{"compound": "BaSrZnTeO6", "space_group": "F-43m", "method": "revPBE", "electron effective mass m* [m0]": 0.23}
{"compound": "Ge3Sn3N8", "space_group": "P-6", "method": "DFT (PBEsol)", "remark": "doubtful", "hole eff. mass (directional harmonic avg.) [m0]": 1.843}
{"compound": "α-quartz silica", "space_group": "P3_121", "system": "(0001) surface plane, 7.3 Å film", "method": "DFT (PBE)", "computed minimum direct energy gap [eV]": 3.744, "measured": "bulk SiO2 (P42/mnm): optical gap 8.75 eV (single crystal, 290 K, optical absorption threshold)"}
{"compound": "TiGeO4", "space_group": "Pmn2_1", "system": "(100) surface plane, 8.7 Å film", "method": "DFT (r2SCAN)", "electron affinity χ [eV]": 4.1}